First-principles data

- hexagonal Tm2In (P63/mmc), at 3 GPa: DFT-HSE06 (remark: doubtful: the cells may be in different spin or electronic states, so their differences needn't come from the stated change) net magnetic moment 1.01 μB per atom
- TiRh2Zn (Pmmm): r²SCAN-L density of states within about 0.2 eV of the Fermi level 0.289 states/eV per atom, mean Fermi velocity 2.406 10⁵ m/s
- MgSiSe3 (R-3): DFT-r2SCAN (remark: without LO-TO splitting) highest zone-center phonon frequency 393 cm⁻¹
- cubic RbCsHgTe (F-43m): DFT-HSE06 calculated band gap 2.54 eV
- orthorhombic CdZn2Se3 (Imm2): DFT-PBEsol lowest optical phonon at the zone centre (negative if imaginary) 49.42 cm⁻¹
- rhombohedral GaAuBi2 (R3m): WC calculated band gap 0.00 eV
- tetragonal MgRu2Ge2 (I4/mmm): HISS lowest optical phonon at the zone centre (negative if imaginary) 116.1 cm⁻¹
- tetragonal LaMg4Ge3 (P4/mmm), on the lattice of SrMg4Ge3: DFT-r2SCAN mean distance to the nearest neighbour 2.769 Å, mean distance from the La site to its 16 nearest neighbours 3.516 Å
- InGaAs2O8 (C2): DFT (LDA) mean electron effective mass 0.44 electron masses
- cubic Ca6ZrSe8 (Fm-3m), at 1 GPa: DFT-r2SCAN volume 26.7 Å³ per atom
- monoclinic Ge7C (Cm): SevenNet-0 (machine-learned potential) (remark: doubtful: it relaxed to a cell whose proportions differ from the given one's by over 8%) shear modulus (Hill average) 19.67 GPa, Young's modulus (Hill average) 53.02 GPa, Poisson's ratio (Hill average) 0.347, Vickers hardness (empirical estimate) 2.971 GPa, longitudinal speed of sound in a polycrystal 3.925 km/s, transverse speed of sound in a polycrystal 1.897 km/s
- hexagonal ZrReSi (P-62m): DFT-r2SCAN volume 16.0 Å³ per atom
- VMoNbS6 (Cm), +2% biaxial strain in the (001) plane, other dimensions held: r²SCAN+D3(BJ) (remark: without LO-TO splitting) highest zone-center phonon frequency 411 cm⁻¹
- monoclinic NiTa2O6 (C2/m): DFT-r2SCAN shear modulus (Hill average) 53.42 GPa, Young's modulus (Hill average) 141.1 GPa, largest spin moment on one atom 1.702 μB, Poisson's ratio (Hill average) 0.321, longitudinal speed of sound in a polycrystal 5.057 km/s, transverse speed of sound in a polycrystal 2.598 km/s [experimental value: NiTa2O6 (tri-rutile, P42/mnm): ordered moment = 1.93 μB (for Ni, 2 K, neutron powder diffraction)]
- tetragonal SrMgScPt2 (I-4m2): DFT-HSE06 (remark: without LO-TO splitting) highest zone-center phonon frequency 298 cm⁻¹
- cubic MgZrPtAg (F-43m): r²SCAN+SOC calculated band gap 0.00 eV
- Fe2SnPb (Imm2): DFT-r2SCAN calculated band gap 0.00 eV
- tetragonal ordered PtIn0.5Ga0.5 (P4/mmm): vdW-DF-cx calculated band gap 0.00 eV
- orthorhombic In4GaP3Bi2 (Imm2): DFT-r2SCAN (remark: without LO-TO splitting) highest zone-center phonon frequency 303 cm⁻¹
- hexagonal AgLaO2 (P63/mmc): DFT (LDA) (remark: doubtful: it includes the strain energy of another functional's geometry) formation energy -2.23 eV per atom
- monoclinic Cs2Rb2HFBr2 (P2/m): DFT (LDA) formation energy -1.71 eV per atom
- triclinic SiAsS (P-1): PET-MAD-S 1.6+D3(BJ) (machine-learned potential) formation energy -0.42 eV per atom
- cubic Ba4Zr3PbO12 (Im-3m): DFT-PBEsol mean electron effective mass 0.37 electron masses
- CrAlF6 (R-3): DFT-r2SCAN net magnetic moment 0.38 μB per atom
- rhombohedral SrZnO2 (R-3m), at 12 GPa: DFT-HSE06 lowest optical phonon at the zone centre (negative if imaginary) 107.3 cm⁻¹
- Cs2KRuH6 (Fm-3m): DFT-r2SCAN density 3.861 g/cm³, mean distance to the nearest neighbour 2.123 Å, lattice constant a 8.916 Å, mean distance from the Ru site to its 6 nearest neighbours 1.732 Å
- trigonal W3MoS2Se6 (P3m1), +1.5% biaxial strain in the (0001) plane, other dimensions held: rVV10 calculated band gap 0.26 eV
- titanite-type CaGe2O5 (C2/c), -3% uniaxial strain along [010]: DFT-r2SCAN static dielectric constant 11.1 [experimental value: unstrained CaGe2O5 (phase not stated): static permittivity = 10.9 (ceramic, at 10 GHz)]
- rhombohedral PtMn (R-3m): DFT (LDA) (remark: not the ground state; doubtful) volume 12.7 Å³ per atom [experimental value: PtMn (P4/mmm): volume = 14.66 Å³/atom (diffraction)]
- tetragonal CuInSb (P4/nmm): DFT-HSE06 calculated band gap 0.00 eV
- rhombohedral MgCd3S2Se2 (R3m): vdW-DF3-opt1 calculated band gap 0.73 eV
- LuTiNO2 (I212121): DFT-r2SCAN volume 11.2 Å³ per atom